Formula; Space group; System; lab value; Functional; Remark; Result
Co₂NbSi₂V; P4̄m2; -; -; r2SCAN; -; "shear modulus 117 GPa; Young's modulus 294 GPa"
monoclinic La₂O₅Si; -; -; -; r2SCAN; -; electronic permittivity by r2SCAN 3.63
Ba₂P₂S₆; P2₁/c; -; -; r2SCAN; -; bulk modulus 26 GPa
Sr2ZnWO6; P21/c; ion: Mn2+; -; a hybrid's calculation of manganese's light (HSE06 ΔSCF on r2SCAN+U's structure, scaled to measurement); relaxed in a mixed state, so perhaps too high; energy of Mn²⁺'s emission 1.44 eV
Ca2Pt4Ge3; Cmce; -; -; r2SCAN; -; mean energy of a set of vacancies 0.63 eV
KBiSe2; C2/c; -; -; r2SCAN+rVV10; -; bulk modulus 22 GPa
O₄PdZn₂; Cmmm; (201) face; -; r2SCAN; -; surface energy 1.04 J/m2
C₃GaNSi₃; P6₃mc; -; -; r2SCAN; -; formation energy -0.32 eV/atom
Ag₅BiCs₁₂CuTe₂₄V₅; P1; -; -; HSE06; -; theoretical band gap 1.34 eV
Cu₂MoO₈W; C2/m; -; -; r2SCAN; the magnetic order is undecided; magnetic moment 0.17 μB/atom
Ba₃IrO₆; P2₁/c; -; -; HSE06; -; theoretical band gap 1.96 eV
Mg2Ir2Zn; I4/mmm; -; -; r2SCAN; -; formation energy -0.27 eV/atom
Cu2O; Pn-3m; (111) surface; ionisation energy = 5.54 eV (cuprite, simple cubic, (111) face, 300 K, photoemission with 6 eV laser light); r2SCAN+U+rVV10; -; ionization potential 5.47 eV
HSn₂Ti₆; I4/mmm; -; -; r2SCAN; -; magnetic moment 0.00 μB/atom
Mo₂₆Sc; Im3̄m; -; -; r2SCAN; -; volume 15.8 Å³/atom
HfMg₂O₆Zr; R3; -; -; HSE06; -; theoretical band gap 6.50 eV
NZr₂; P4₂/mnm; (201) face; -; r2SCAN; -; work function 2.97 eV
BaNb2O6; Pbam; -; -; r2SCANh, of the electrons alone, at long wavelengths; -; "refractive index 2.145; birefringence 0.241"
IrMnSi₂; Fm3̄m; -; -; r2SCAN; -; formation energy -0.37 eV/atom
K2PbSnBr2Cl4; P21/c; (011) surface; -; r2SCAN+rVV10; perhaps lowered by a distortion; surface energy 0.25 J/m2
Au₁₁C₃₀PdZr₃₃; P3̄; -; -; r2SCAN; -; magnetic moment 0.00 μB/atom
Sr6Si2O9Te; Fm-3m; -; -; HSE06; -; formation energy -2.85 eV/atom
N₂PoZr₂; P4₂/nmc; -; -; r2SCAN; -; "shear modulus 39 GPa; Young's modulus 104 GPa"
K₂O₂; P6̄2m; -; -; r2SCAN; -; "mean surface energy of the equilibrium shape 0.42 J/m²; share of the equilibrium shape on its main form of face 56 %; flatness of the equilibrium shape 1; elongation of the equilibrium shape 1.04; sphericity of the equilibrium shape 0.93; formation energy of a 5 nm particle -1.094 eV per atom"